At the r2SCAN level, monoclinic Na2Li2TiS2O2 [C2/m] shows a median optical transition energy of 4.763 eV. According to r2SCAN, rhombohedral PbPtF6 [R-3m] (remark: doubtful) has an enthalpy of formation of -2.0 eV per atom. At the PBEsol level, orthorhombic RuFeCo4 [Pmmm] shows a theoretical energy band gap of 0.0 eV. According to r2SCAN, trigonal Sr3MnBi2O9 [P-3m1] has a unit cell dimension a of 5.823 Å, a cell parameter along the c axis of 7.195 Å, a ρ of 6.915 g/cc and a ⟨d_NN⟩ of 2.181 Å. According to r2SCAN, monoclinic YAgSe2 [C2/m] has a volume of 26 Å³/atom. At the LDA level, monoclinic C2H6Zn [P2_1/c] (under an applied pressure of 3 GPa) (remark: doubtful) shows a directionally averaged hole effective mass (harmonic mean) of 1.592 mₑ. At the PBEsol level, TiAl3-type TaPd3 (+2.4% strain applied along the [100] axis) shows a volume of 15 Å³/atom. When unstrained TaPd3 (I4/mmm) is measured, the volume is 15.01 Å³/atom (diffraction). According to HSE06+D3, trigonal ZrSnPtSe6 [P3m1] has a theoretical energy band gap of 0.6 eV. According to HSE06, tetragonal Na2ZnSnS4 [I-42m] has a theoretical energy band gap of 2.6 eV. Experiment gives Na2ZnSnS4 (tetragonal, I-4) a band gap of 3.1 eV. At the HSE06 level, rhombohedral ordered In0.5Ga0.5As0.25Sb0.75 [R-3m] (keeping the In2Ga2PSb3 lattice) shows a theoretical energy band gap of 0.0 eV. At the r2SCAN level, hexagonal Sc3SnO2 [P6_3/mmc] (shear strain of +2.25% between the [0001] and [1-100] directions) shows an electronic density of states near the Fermi level (within about 0.4 eV) of 0.460 states/eV per atom, an E_strain of 1.953 meV/atom and a tangential stress of 1.901 GPa. At the MACE-MPA-0 (machine-learned potential) level, CaWO4 [I41/a] (-1.5% uniaxial strain along [001]) shows an E_strain of 0.828 meV/atom and a longitudinal stress in uniaxial tension (+) or compression (−) of -1.292 GPa.